orthorhombic CoNiSi2 (Pmn2_1, #31) by DFT (PBEsol) => DOS within ~0.2 eV of EF 0.315 states/eV per atom
monoclinic NbO4Y (P2/c, #13) by DFT (r2SCAN) => calculated band gap 3.81 eV [lab value: NbO4Y (monoclinic fergusonite, C2/c): band gap 4.56 eV (powder, 300 K, diffuse reflectance)]
monoclinic ordered Ge0.5Si2.5N4 (Pm, #6), C-for-N substitution (site 3 of 8), sublattice concentration 1/16 by DFT (PBEsol) => maximum local spin moment 0.378 μ_B
AgCuPdSn (Pmn21) by PET-MAD-S 1.6 (machine-learned potential) => enthalpy of formation -0.12 eV per atom